Computed values

hexagonal germanium oxide, -0.75% uniaxial strain along [11-20] / rigid-ion Morse (force field) / V/N: 16 Å3/atom [lab value: unstrained GeO2 (P3121): volume 13.54 Å³/atom (298 K, diffraction)]
Mo2S3Se, free-standing 2D crystal / DFT-LDA (remark: doubtful) / electron affinity: 4.5 eV
C3HfNZr3 (R3m) / PET-OMAD-S (machine-learned potential) / ΔHf: -1.3 eV/atom
Ba2O12V3Zr2 (R-3) / DFT (PBEsol) / ΔHf: -2.9 eV/atom